Computed values

r2SCAN meta-GGA predicts that MgRuSb in P4/nmm, #129 has a net magnetization of 0.00 μB/atom.
rev-vdW-DF2 predicts that Ge3As2P in C2/m, #12 has an average volume per atom of 22.8 Å3/atom.
r2SCAN meta-GGA gives the (10-1) facet of Li3Cd2SbO6 in C2/m, #12 (remark: with the NH3 split) an E_ads(NH3) on a metal or metalloid ion of -0.92 eV and a relative energy of adsorption ΔEad(H2O) − ΔEad(NH3) at a surface metal or metalloid ion of 0.07 eV.
r²SCAN+rVV10 predicts that Ti5Pd in P4/mmm has a formation energy from the elements of -0.17 eV/atom.
QSGW with the vertex predicts that CuAu-ordered Ga2AsP in P-4m2, #115 has a quasiparticle band gap from QSGW including vertex corrections of 2.11 eV and a smallest direct gap in vertex-corrected quasiparticle self-consistent GW of 2.11 eV. As measured, Ga2AsP (alloy, F-43m) has a band gap of 2.0 eV (300 K). As measured, GaP0.5As0.5 (alloy, F-43m) has a smallest direct gap of 2.04 eV (polycrystal, 1e+17 carriers per cm³, 300 K, electroreflectance).
r²SCAN+rVV10 predicts that the (110) surface of Sr2AlNbO6 in Fm-3m has an E_vac − E_VBM (semilocal DFT) of 6.88 eV and an electron affinity (semilocal DFT) of 3.38 eV.
r2SCAN meta-GGA gives YSc2S4 in C2/m a density ρ of 3.37 g/cm³, an E_hull (compound itself excluded from the hull) of 14 meV/atom, an E_coh of 5.70 eV/atom and a D(EF) of 0.30 per eV per atom.
HSEsol gives Ag16Al15BTe8Se24 in P1, #1 a net magnetization of 0.00 μB/atom.
G0W0 from r²SCAN (with r²SCAN's spin-orbit coupling added) predicts that Sr5Sb2O2 in Ima2, #46 has a minimum vertical band gap from one-shot GW with spin-orbit coupling of 2.43 eV and a lowest direct bandgap relative to the fundamental bandgap (one-shot GW with spin-orbit interaction) of 0.07 eV.
r2SCAN meta-GGA predicts that a neutral Sc vacancy in orthorhombic LaScO3 in Pnma (Sc-rich) has a formation energy E_f of 13.93 eV.
the study of doping limits (r²SCAN, against HSE06's band edges) gives K4HgAs2 in R-3m, #166 a depth of the n-type pinning level below the bottom of the conduction band of -0.83 eV and a p-type pinning energy relative to the VBM of 0.36 eV.
r2SCAN meta-GGA predicts that Zr2VAl3 in R-3m, #166 has an average volume per atom of 17.9 Å3/atom.
r2SCAN meta-GGA predicts that Ir3Ge2 in Cmcm, #63 has an average volume per atom of 14.9 Å3/atom.
r2SCAN meta-GGA gives Ca2GaSi in Amm2, #38 a net magnetization of 0.00 μB/atom.
r²SCAN+rVV10 predicts that the (100) facet of K2BeSnTe4 in I-42m, #121 has a surface energy σ of 0.33 J/m^2.
the study of adsorption in HSE06+D4 (starting from r²SCAN's structures) predicts that the (11-20) facet of Ti3NbAl2 in P-3m1, #164 has a HSE06-D4 adsorption energy of OH of -2.79 eV, a ΔE_Cl* (HSE06+D4) of -3.09 eV and a HSE06+D4 adsorption energy difference ΔE_Cl* − ΔE_OH* of -0.30 eV.
r2SCAN meta-GGA predicts that the (310) facet of U2Al in C2/m, #12 has a surface energy σ of 1.53 J/m^2.
HSE06+D3 gives Ag2ZnGeTe3S in Cm, #8 a computed bandgap of 0.60 eV.
r2SCAN meta-GGA predicts that the (001) surface of BaTi(AsO4)2 in C2/m has a surface energy σ of 0.67 J/m^2.
r2SCAN meta-GGA gives K3AsSe4 in Pnma, #62 a net magnetization of 0.00 μB/atom.
r2SCAN meta-GGA gives GdAg2 in I4/mmm, #139 a compression modulus of 79 GPa.
r2SCAN meta-GGA gives Zr8Ge7TcO32 in C2 a net magnetization of 0.00 μB/atom.
r²SCAN+rVV10 predicts that TaOsB in Pmma, #51 has a compression modulus of 335 GPa.
r²SCAN+rVV10 gives a neutral copper-site vacancy in Cu2InAlTe4 in I-4, #82 (Cu-rich conditions) a formation energy E_f of 0.18 eV.